DFT results

| Compound | Space group | System | Method | Remark | Result | measured |
|---|---|---|---|---|---|---|
| CsKS | No. 129 | neutral O interstitial, 24-atom simulation cell | RS-DDH | - | calculated widest band gap in the vicinity of the Fermi level 4.264 eV; calculated gap between the highest occupied and lowest unoccupied levels 4.264 eV | - |
| InCdBr<sub>3</sub> | No. 62 | Te at the Br position (2-fold site), 1 out of 24 | revPBE0 | doubtful | calculated widest band gap in the vicinity of the Fermi level 1.923 eV | - |
| Mg<sub>2</sub>Pb<sub>5</sub>Se<sub>7</sub> | No. 2 | neutral vacant Se site (site 4 of 4), 28-atom simulation cell | PBEsol | - | calculated widest band gap in the vicinity of the Fermi level 0.315 eV; calculated gap between the highest occupied and lowest unoccupied levels 0.315 eV | - |
| BaAgCrTe<sub>3</sub> | No. 11 | Rb at the Ba position, 1 out of 4 | r²SCAN+rVV10 | doubtful: the moment doesn't fit the electron count, so bands are partly filled on this k-mesh | calculated widest band gap in the vicinity of the Fermi level 0.203 eV; calculated gap between the highest occupied and lowest unoccupied levels 0.000 eV | - |
| RbK3Na2As2 | P3m1 | - | HSE06 | - | calculated widest band gap in the vicinity of the Fermi level 0.716 eV; calculated gap between the highest occupied and lowest unoccupied levels 0.716 eV | - |
| germanium monophosphide (GeP) | - | As at the P position in a sheet, 1 out of 18 | HSE06 | - | calculated widest band gap in the vicinity of the Fermi level 1.991 eV; calculated gap between the highest occupied and lowest unoccupied levels 1.991 eV | - |
| RbTaSBr<sub>4</sub> | No. 5 | neutral vacant Br site (2-fold site), 28-atom simulation cell | LDA | doubtful: the moment doesn't fit the electron count, so bands are partly filled on this k-mesh | calculated widest band gap in the vicinity of the Fermi level 1.844 eV; calculated gap between the highest occupied and lowest unoccupied levels 0.000 eV | - |
| Ga<sub>3</sub>Al<sub>3</sub>PSb<sub>5</sub> | No. 25 | Te at the Sb position (site 4 of 5), 1 out of 10 | HSE06 | - | calculated widest band gap in the vicinity of the Fermi level 1.012 eV; calculated gap between the highest occupied and lowest unoccupied levels 0.000 eV | - |
| Al<sub>2</sub>Te<sub>2</sub>ClI | No. 8 | - | MN15 | - | calculated widest band gap in the vicinity of the Fermi level 4.167 eV; calculated gap between the highest occupied and lowest unoccupied levels 4.167 eV | - |
| Rb<sub>5</sub>SrK<sub>2</sub>Zn<sub>4</sub>Ge<sub>4</sub> | No. 1 | middle dopant pair | HSE06 | doubtful | calculated widest band gap in the vicinity of the Fermi level 0.458 eV | - |
| MoTlOCl<sub>4</sub> | - | P at the O position in a sheet, 1 out of 4 | r²SCAN | - | calculated widest band gap in the vicinity of the Fermi level 0.904 eV; calculated gap between the highest occupied and lowest unoccupied levels 0.904 eV | - |
| orthorhombic barium indium oxide | - | - | PBE0 | - | calculated widest band gap in the vicinity of the Fermi level 2.986 eV; calculated gap between the highest occupied and lowest unoccupied levels 2.986 eV | optical gap = 2.94 eV (at an unstated temperature, by diffuse reflectance spectroscopy, on a polycrystal) |
| AsSeCl | - | neutral Se antisite on the Cl site in a sheet, 36-atom simulation cell | WC | - | calculated widest band gap in the vicinity of the Fermi level 1.265 eV; calculated gap between the highest occupied and lowest unoccupied levels 0.000 eV | - |
| MgCd<sub>5</sub>S<sub>6</sub> | No. 156 | Te at the S position (site 2 of 6), 1 out of 18 | HSE06 | - | calculated widest band gap in the vicinity of the Fermi level 2.037 eV; calculated gap between the highest occupied and lowest unoccupied levels 2.037 eV | - |
| Cs2NiCl5 | I4mm | neutral Cl vacancy (site 2 of 2), 32-atom cell | r²SCAN+rVV10 | - | calculated widest band gap in the vicinity of the Fermi level 0.352 eV; calculated gap between the highest occupied and lowest unoccupied levels 0.319 eV | - |
| CaAl2SiO6 | Cc | Sb substituting for Si, 1 in 4 | r²SCAN+rVV10 | - | calculated widest band gap in the vicinity of the Fermi level 2.352 eV; calculated gap between the highest occupied and lowest unoccupied levels 0.967 eV | - |